Calculations on titanium orthosilicate (Cmmm, orthorhombic) with PBE (remark: without LO-TO splitting) yield a top optical phonon of 829 cm⁻¹. Calculations on Sn2GeSiO8 (Pmmm, orthorhombic) (+3% shear strain between [010] and [100]) with mBJ yield a calculated smallest direct gap of 2.888 eV. Calculations on Ta2CS (Amm2) (+0.8% biaxial strain in the (001) plane) with MACE-MPA-0 (machine-learned potential) yield a volume of 14.4 Å³ per atom. In experiments on unstrained SiO2 (P42/mnm), the optical gap is 8.75 eV (single crystal, 290 K, optical absorption threshold). Calculations on α-quartz silicon(IV) oxide (+3% biaxial strain in the (11-20) plane) with HSE03 yield a calculated smallest direct gap of 7.160 eV. Calculations on cubic RbPbBr3 (Pm-3m) with WC yield a hole mass (harmonic mean over directions) of 0.164 m_e. Calculations on TlInClBr (P4mm, tetragonal) with PBE yield a hole mass (harmonic mean over directions) of 0.442 m_e. With LDA, we obtain for B2NP (R3m, rhombohedral) (remark: without LO-TO splitting) a top optical phonon of 1014 cm⁻¹. Calculations on SrLuCuS3 (Cmcm) (+1.5% biaxial strain in the (001) plane) with PBEsol yield a calculated band gap of 1.26 eV. With optB88-vdW, we obtain for a sheet of zirconium tin sulfide ZrSnS4 an ionization potential of 6.64 eV. With PBE, we obtain for AuCuSn8 intermetallic (C222, orthorhombic) (-1% biaxial strain in the (001) plane) a density of states within about 0.2 eV of the Fermi level of 0.440 states/eV per atom and an energy relative to the unstrained cell of 2.090 meV/atom. Calculations on the niobium zirconium titanium oxide NbZr2TiO8 (P-4m2, tetragonal) with PBE (remark: doubtful) yield a density of states within about 0.4 eV of the Fermi level of 0.304 states/eV per atom, a spin polarisation near the Fermi level of 35.84 % and a largest spin moment on one atom of 0.394 μB. With LDA, we obtain for ordered Ga0.25Al0.75Sb (Pmm2, orthorhombic) a density of states within about 0.2 eV of the Fermi level of 0.545 states/eV per atom.